Compound & Space group & observed & Method & Atomic volume [Å³ per atom] \\
\hline
BaIn₂O₄ & Fd3̄m & BaIn2O4 (P21/c): volume = 14.68 Å³/atom (diffraction) & DFT (r2SCAN) & 16.1 \\
VO(NO₃)₃ & P2₁/c & - & r²SCAN+rVV10 & 12.3 \\
La7In3O2 & I4/mmm & - & DFT (r2SCAN) & 28.5 \\
Li₁₅GdCO₇ & Cm & - & DFT (r2SCAN) & 9.3 \\
Sc₃₁As₁₀S₃₀ & P1̄ & - & r²SCAN+rVV10 & 20.7 \\
V₇S₁₅ & P1̄ & - & r²SCAN+rVV10 & 18.5 \\
MgSi₂O₅ & Pbam & - & DFT (r2SCAN) & 11.1 \\
NiZrTe2 & P3m1 & - & DFT (r2SCAN) & 23.7 \\
Ta₂Sb₃Se₂S₂ & P1̄ & - & r²SCAN+D4 & 25.2 \\
SrAuAl & P6̄m2 & - & DFT (r2SCAN) & 25.9 \\
half-Heusler LiGaSn & F-43m & - & DFT (r2SCAN) & 21.8 \\
Cu₂SiSe₃ & P1 & - & hybrid DFT (HSE06) & 21.0 \\
HfNi₇ & Fm3̄m & - & DFT (r2SCAN) & 11.6 \\
Pb₃Ru₃O₁₀ & I4̄m2 & - & DFT (r2SCAN) & 12.8 \\
NiCu₄Zn & Cmmm & - & DFT (r2SCAN) & 11.5 \\
Sr₅La₂Pd₁₇ & Cmm2 & - & DFT (r2SCAN) & 19.8 \\
wurtzite ZnSe & P63mc & volume = 22.39 Å³/atom (diffraction) & r²SCAN+rVV10 & 22.5 \\
La₂LuZr₄S₁₀ & Cmcm & - & DFT (r2SCAN) & 21.2 \\
CaNi4O8 & R-3m & - & r²SCAN+U+rVV10 & 11.8 \\
Sc10C3O8 & P-1 & - & DFT (r2SCAN) & 11.9 \\
Sc₄GeN₃ & P6₃/mmc & - & DFT (r2SCAN) & 13.3 \\
CuCo₅Te₈ & F4̄3m & - & DFT (r2SCAN) & 21.9 \\
Mg₂NiO₃ & Immm & - & hybrid DFT (HSE06) & 9.2 \\
NaNb₄C₂N₃ & R3̄m & - & DFT (r2SCAN) & 11.4 \\
Sn₂SiO₄ & Cc & - & r²SCANh & 16.4 \\
WIr₈Tl & Cmcm & - & DFT (r2SCAN) & 16.0 \\
Al₂ZrTe₄ & R3m & - & rev-vdW-DF2 & 29.9 \\
Ra₃SnO & Imma & - & hybrid DFT (HSE06) & 35.9 \\
K₂Pb(OH)₆ (potassium hexahydroxoplumbate(IV)) & R3̄ & - & r²SCAN+rVV10 & 10.6 \\
KY₂AuO₄ & P3̄m1 & - & HSEsol & 15.8 \\
PbMgMo3O12 & P21/c & - & DFT (r2SCAN) & 17.2 \\
Hf2Te & C2/m & - & DFT (r2SCAN) & 27.7 \\